Calculated properties

Within DFT-r2SCAN, CdAu6Y2 [I4/mmm, No. 139] is found to have a magnetic moment per atom of 0.0 μ_B/atom.
Within Boltzmann equation in r2SCAN, with Mg's mass set to 9, Bi2Mg2Ca [P-3m1, No. 164] (temperature: 300, grain: 50, mass of: Mg, mass: 9.0) is found to have a mean LTC at room temperature and 50 nm grain size from BTE calculations with the r2SCAN meta-GGA after changing one element's atomic mass of 2.45 W/(m K).
GaReSi [P4/nmm, No. 129] was studied in DFT-r2SCAN, where its D_calc equals 11.56 g/cm3, its energy relative to competing phases equals -43 meV per atom and its cohesion energy equals 5.34 eV per atom.
In the lab, Li2Te (Fm-3m) shows a volume of 22.93 Å³/atom (diffraction). Within DFT-HSE06, lithium telluride [Pnma, No. 62] is found to have a volume of 21 Å^3/atom.